orthorhombic MgSrO$_2$ [Pnma], (001) facet, thickness t = 10.8 Å | GGA-PBEsol | mean distance to the nearest neighbour: 2.089 Å | distance between the film's outermost nuclei: 9.632 Å | shortest distance between two atoms: 1.874 Å
α-GeS, two-dimensional (2D) nanosheet, 3 ML | HSE06@PBE | ionization energy: 5.23 eV; vs expt.: GeS (orthorhombic (GeS-type, Pnma)): ionisation energy 5.7 eV (photoemission)
monoclinic Ta$_3$Se$_3$S [Cm] | MACE-MPA-0 (machine-learned potential) | formation energy: -0.69 eV per atom
tetragonal NiPtHf$_2$Ge$_2$ [P$\bar{4}$m2], copper substitutional on nickel, substituted fraction x = 1/4 | optB88-vdW (remark: doubtful: it includes the strain energy of another functional's geometry) | substitution energy: 1.50 eV
4H-Ag, substitutional cadmium dopant (site 2 of 2), substituted fraction x = 1/36 | LDA (remark: doubtful: it includes the strain energy of another functional's geometry) | substitution energy: -0.33 eV
wurtzite AlP [P63mc], (11-20) surface, 17.4 Å film | GGA-PBEsol | electron affinity: 3.96 eV
SiGe [Imm2], neutral Ge vacancy, under -1% of biaxial strain in the (001) plane ({100} on the underlying tetragonal axes), 32-atom cell | SCAN | calculated gap between filled and empty levels: 0.000 eV
tetragonal NiRhAs [P4/nmm], (100) facet, thickness t = 3.6 Å | r²SCAN | density of states within about 0.2 eV of the Fermi level: 0.730 states/eV per atom
Ga2SeS [P-6m2], neutral S vacancy, 32-atom cell | rev-vdW-DF2 | calculated widest gap near the Fermi level: 0.340 eV | calculated gap between filled and empty levels: 0.340 eV
monoclinic Al$_4$Co$_3$ [Cm], (010) facet, thickness t = 4.1 Å | GGA-PBEsol | work function: 4.25 eV
monoclinic NbLiO$_3$ [C2/c] | PBE0@PBE | calculated band gap: 6.34 eV; vs expt.: NbLiO3 (R3c): optical gap 3.72 eV (single crystal, nominally pure, congruent composition (Li-deficient), optical transmission edge)
pyrochlore Hf$_2$La$_2$O$_7$ | GGA-PBE | formation energy: -3.53 eV per atom
cubic GaN, (110) facet, thickness t = 8.0 Å | PBE0@PBE | ionization energy: 6.98 eV; vs expt.: GaN (P63mc): ionisation energy 7.5 eV (p-type; sum of electron affinity and band gap)
Al2O3, (100) film, about 12 Å thick | RPBE | ionization energy: 6.77 eV
trigonal ZnIr$_2$Si$_2$ [P$\bar{3}$m1] | GGA-PBE | density of states within about 0.2 eV of the Fermi level: 0.313 states/eV per atom
B2 TiRu [Pm-3m] | LDA | density of states within about 0.4 eV of the Fermi level: 0.311 states/eV per atom
cubic SrF$_2$ [Fm$\bar{3}$m], (311) facet, thickness t = 5.3 Å | LDA | electron affinity: 1.64 eV
cubic Al$_2$IrFe [Fm$\bar{3}$m], zinc substitutional on aluminum, 12.5% Zn substitution | GGA-PBEsol | lattice constant a: 5.854 Å | mean distance from the doped site to its 8 nearest neighbours: 2.539 Å | change in volume per atom: 0.387 %
orthorhombic ReMoS$_2$Te$_2$ [Imm2], (110) facet, thickness t = 10.0 Å | RPBE (remark: doubtful: it includes the strain energy of another functional's geometry) | surface energy: 0.32 J/m²
monoclinic ordered ZrS$_{0.5}$Se$_{1.5}$ [Cm] | MACE-MPA-0+D3(BJ) (machine-learned potential) | volume: 24.0 Å³ per atom
tetragonal ScSrB$_4$C$_4$ [P4/m], niobium substitutional on scandium, substituted fraction x = 1/4 | GGA-PBE (remark: doubtful: it includes the strain energy of another functional's geometry) | substitution energy: 2.16 eV
trigonal ordered W$_{0.25}$Mo$_{0.75}$SSe [P3m1] | HSE | calculated widest gap near the Fermi level: 0.742 eV | calculated gap between filled and empty levels: 0.742 eV
monoclinic ordered In$_{0.6}$Ga$_{0.2}$Al$_{0.2}$P$_{0.4}$As$_{0.6}$ [Cm] | PBE0 (remark: doubtful: it includes the strain energy of another functional's geometry) | energy of mixing from In4AlP2As3 and Ga4AlP2As3 in the Cm structure: 8.428 meV/atom
TiGeSi [Fdd2], (100) surface, 3.7 Å film | GGA-PBE | mean distance to the nearest neighbour: 2.506 Å | distance between the film's outermost nuclei: 2.883 Å | shortest distance between two atoms: 2.473 Å
rhombohedral SnSb$_2$Te$_4$ [R$\bar{3}$m], two-dimensional (2D) nanosheet, 1-layer | rev-vdW-DF2 | mean distance to the nearest neighbour: 3.069 Å | height between the outermost atoms: 11.16 Å | lattice constant a: 4.333 Å
In4AlGaAs6 (010) [#8], film thickness 18.9 Å | r2SCAN+D3(BJ)-ATM | ionization energy: 5.07 eV
tetragonal AgO [P4$_2$/mmc] | r²SCAN | density of states within about 0.4 eV of the Fermi level: 0.482 states/eV per atom
YAl3P2N2 [Cm] | MACE-MPA-0 (machine-learned potential) | volume: 16.8 Å³ per atom
orthorhombic ordered PbSe$_{0.5}$Te$_{0.5}$ [Pmc2$_1$], (110) facet, thickness t = 15.9 Å | GGA-PBE | electron affinity: 4.13 eV
rhombohedral graphite (C) [R$\bar{3}$m], substitutional boron dopant, 6.25% B substitution | LDA | calculated gap between filled and empty levels: 0.000 eV
monoclinic ordered W$_{0.5}$Mo$_{0.5}$ [C2/m], (100) facet, thickness t = 13.3 Å | r2SCAN+SOC | work function: 4.69 eV
monoclinic GaInS$_3$ [Cm], (010) facet, thickness t = 5.8 Å | PBE+D3(BJ) | ionization energy: 5.96 eV